Compound  Symmetry  Case  Theory  Remark  Volume [Å³/atom]  experimental value
ZrTaSi₄  Cm  -  GGA-PBEsol  -  16.7  -
CoW₂B₂  Immm  -  LDA  -  9.9  volume = 10.26 Å³/atom (diffraction)
AlZn₂SrSi  Imm2  -  r²SCAN+rVV10  -  19.3  -
SiC  Cmmm  at 9 GPa  GFN1-xTB (tight binding)  -  14.2  SiC (R3m) at ambient pressure: volume = 10.35 Å³/atom (diffraction)
TaNbCS2  C2/m  -  HSE06+D3(BJ)  -  14.9  -
Rb2CsNbO4  I-42m  -  SG4  -  25.0  -
In₂Cu₄TiSc  P4/mmm  -  GGA-PBEsol  -  15.2  -
CuYMgP₂  P3m1  -  GGA-PBEsol  -  18.4  -
Sc2AsO2  I4/mmm  -  GGA-PBEsol  -  14.8  -
SnCoMn₂  F4̄3m  biaxial ε_∥ = -2%, (111) plane  MS-PBEl  -  14.4  -
Co4MnFe3  Im-3m  -  r²SCAN+rVV10  -  11.4  -
CaBaI₄  Cmmm  -  GGA-PBEsol  -  47.4  -
In₂ZnAu  P6₃/mmc  -  r²SCAN  -  22.4  -
ZnBeTe₂  R3m  -  GGA-PBEsol  doubtful: it relaxed to a cell whose proportions differ from the given one's by over 8%  24.9  -
Nb₂TaSi₂C₅  P3m1  -  HSE  -  12.5  -
B19 RhMo  Pmma  -  PET-OMAD-S (machine-learned potential)  -  14.2  -
Ba2Sr2AsBiO  Imm2  -  HISS  -  32.6  -
alpha-CdP₂  -  -  PBEsol+D3(BJ)  -  22.1  volume = 23.07 Å³/atom (diffraction)
Al₃B₃As₄Sb₂  P3m1  biaxial ε_∥ = -1.5%, (0001) plane  r²SCAN  -  19.5  -
SnCaK₄Se₂Te₂  Pm  -  GGA-PBEsol  -  40.2  -
CdHgZn2Te4  R3m  -  Stillinger-Weber (force field)  -  31.0  -
rhombohedral NiF₃  R3̄c  -  PET-OMat-S (machine-learned potential)  -  11.7  -
Mg₂CaH₆  P4/mmm  -  HSE  -  11.8  -
Li₂SiO₃  Cmc2₁  -  PET-MAD-S 1.6 (machine-learned potential)  -  9.7  volume = 9.84 Å³/atom (diffraction)
Hf₂SrBaO₆  R3  -  vdW-DF2  -  16.5  -
stannite SnCdCu₂S₄  -  -  PET-OMat-S (machine-learned potential)  -  21.7  -
CuMo₂Ti  F4̄3m  -  r²SCAN  -  14.8  -
rutile-type IrO₂  -  [110] axis strained uniaxially by -1%  mBEEF  -  10.5  unstrained IrO2 (P42/mnm): volume = 10.68 Å³/atom (diffraction)
CaPdRuSi2  F222  -  PET-OMat-S (machine-learned potential)  -  17.2  -
zinc-blende GaN  F4̄3m  -  r²SCAN  -  11.4  GaN (P63mc): volume = 11.52 Å³/atom (diffraction)
CrVB₂  Amm2  at 10 GPa  r²SCAN+rVV10  -  8.3  -
B3 BeS  -  biaxial ε_∥ = -2%, (111) plane  WC  -  13.8  -